We ran DFT-HSE06 on InAl2Sb3 (space group Cmc21) and found that its theoretical band gap is 1.3 eV.

When orthorhombic neodymium gallium oxide (start: r²SCAN) is calculated with GW (G0W0 from r2SCAN) (remark: 4f levels left out), the theoretical band gap is 6.0 eV. Measurements on it find a band gap of 3.8 eV (single crystal).

When magnesium ditantalate (space group P321) is calculated with DFT-HSE06, the theoretical band gap is 5.1 eV. In experiments on MgTa2O6 (P42/mnm), the optical gap is 4.28 eV (at an unstated temperature, from the absorption edge in transmission, on a single crystal).

We ran DFT-HSE06 on ZnSe (space group P-3m1) and found that its theoretical band gap is 2.8 eV. In experiments on ZnSe (F-43m), the band gap is 2.8 eV (bulk).

When HfMoO4 (space group P21/c) is calculated with DFT-r2SCAN, the theoretical band gap is 1.0 eV.

We ran DFT-HSE06 on Sr3PbGa2Ta2O12 (space group R-3) and found that its theoretical band gap is 5.4 eV.

We ran GW (G0W0 from r2SCAN) on LiAlO2 (space group I-42d) and found that its theoretical band gap is 8.6 eV.

When diyttrium dioxide sulfide (space group P63/mmc) is calculated with GW (G0W0 from r2SCAN), the theoretical band gap is 4.7 eV. In the lab, Y2O2S (P-3m1) shows a band gap of 4.6 eV.

We ran DFT-HSE06 on LaTh2SbTe2 (space group P-3m1) and found that its theoretical band gap is 0.0 eV.

When NaZrAl4Si (space group P4/nmm) (NM calculation) is calculated with r2SCAN+rVV10, the theoretical band gap is 0.0 eV.

We ran DFT-HSE06 on TcTe7S4O27Cl (space group P1) and found that its theoretical band gap is 3.1 eV.

When Na3AgY4CdF18 (space group P3) is calculated with DFT-HSE06, the theoretical band gap is 5.7 eV.

When Ba3NiC6 (space group P63/m) is calculated with r2SCAN+rVV10, the theoretical band gap is 0.7 eV.

When Ce2Y2FeCo3Si4 (space group Cmm2) is calculated with DFT-HSE06, the theoretical band gap is 0.0 eV.

When Mg16AuZr7O32 (space group P-1) is calculated with DFT-HSE06, the theoretical band gap is 2.1 eV.

We ran DFT-HSE06 on GaSiS (space group R-3m) and found that its theoretical band gap is 1.8 eV.

When La3Sb5O12 (space group I-43m) is calculated with DFT-HSE06, the theoretical band gap is 4.3 eV.

We ran DFT-HSE06 on strontium thioaluminate (space group I422) and found that its theoretical band gap is 5.0 eV.

When LiCa3MnMo3O16 (space group P-4) is calculated with r2SCAN+rVV10, the theoretical band gap is 1.3 eV.

When Be4BPS4 (space group R3m) is calculated with DFT-HSE06, the theoretical band gap is 3.2 eV.

We ran DFT-HSE06 on ordered MgSn0.5Si0.5P2 (space group I-4) and found that its theoretical band gap is 2.3 eV.

When Cs3Cu2Cl5 (space group Pnma) is calculated with r2SCAN+rVV10, the theoretical band gap is 2.9 eV.

When Th3Ni (space group Cmcm) (NM calculation) is calculated with DFT-r2SCAN, the theoretical band gap is 0.0 eV.

When Na7O3(OH) (space group R3m) is calculated with DFT-HSE06, the theoretical band gap is 3.1 eV.

We ran HSE06 with spin-orbit coupling on sodium bismuth disulfide (space group I41/amd) and found that its theoretical band gap is 0.3 eV. Experimentally, NaBiS2 (alloy, Fm-3m) has a band gap of 1.4 eV (nanostructure, optical absorption).

We ran DFT-HSE06 on Sc2O2Te (space group P21/m) and found that its theoretical band gap is 1.8 eV.

We ran DFT-r2SCAN on CuZrTaS5 (space group Cmc21) and found that its theoretical band gap is 0.2 eV.

When BaBeTe2 (space group I4/mcm) is calculated with DD-r2SCANH with spin-orbit coupling, the theoretical band gap is 1.3 eV.

We ran DFT-HSE06 on KMg4P3 (space group Cmcm) and found that its theoretical band gap is 2.4 eV.

We ran DFT-HSE06 on Sr3Sn4Se (space group I4/mcm) and found that its theoretical band gap is 0.0 eV.

We ran DFT-HSE06 on W2Se3S4 (space group C2) and found that its theoretical band gap is 1.9 eV.

We ran DFT-HSE06 on Li2ZnSiS4 (space group Pmn21) and found that its theoretical band gap is 4.2 eV. Measurements on Li2ZnSiS4 (orthorhombic) find a band gap of 3.9 eV.